Simulation summary

* LiBaP in P63/mmc, elements: metals: DFT-r2SCAN (remark: another defect is cheaper) energy of the cheapest swap of two unlike atoms 2.42 eV
* Sc2(CN2)3 in R-3c, interstitial Mg: DFT-r2SCAN (remark: with one Sc atom pushed out of its site) voltage for one added Mg atom -0.38 V, volume that one added Mg atom takes up -14.4 Å³
* NiCaSiN in No. 129: DFT-r2SCAN magnetic moment 0.00 μB/atom
* tetragonal perovskite TaSrO2N: DFT-HSE06 least vertical distance from the electrons' band to the next, near its edge, in HSE06, up to 5 eV 0.02 eV
* SnLi2Se3 in No. 9: r2SCAN+rVV10 volume 25.3 Å³/atom [measured: volume 25.08 Å³/atom (173 K, diffraction)]
* Pr2CaTe4 in No. 10: DFT-HSE06 (remark: 4f levels left out) computed least direct gap 1.07 eV, computed band gap with spin-orbit coupling 0.80 eV
* CdSb2Se4 in No. 12: DFT-HSE06 computed least direct gap 1.52 eV, computed band gap with spin-orbit coupling 1.35 eV
* Ni31CoMo16 in No. 42: DFT-r2SCAN (remark: the magnetic order is undecided) magnetic moment 0.00 μB/atom
* Ga5CoTi(112) surface in No. 123: DFT-r2SCAN (remark: on (112), C next to Ga, O to Ga and Ti) barrier to splitting gaseous CO2 in r2SCAN 0.348 eV
* Al3Th in No. 194: DFT-r2SCAN volume 21.2 Å³/atom
* V8TiMg7O16 in No. 2: DFT-HSE06 computed band gap 2.21 eV
* Fe11Si5 in Pm-3m, (210) surface: DFT-r2SCAN surface energy 2.06 J/m2
* Ga5Co6Fe in No. 65, double counting: fixed, kelvin: 600: r2SCAN+DMFT at 600 K with a fixed double counting magnetic ions' share of the states at the poorer edge of the gap by DMFT, taken as 0 if there is no gap or a wide band sets it 0.00 %
* Ru5Ta3B2 in No. 127: DFT-PBEsol formation energy -0.53 eV/atom
* CdTl6Br8 in No. 225: r2SCAN+rVV10 volume 37.4 Å³/atom
* Al4Ti2Ho in No. 139: DFT-r2SCAN formation energy -0.48 eV/atom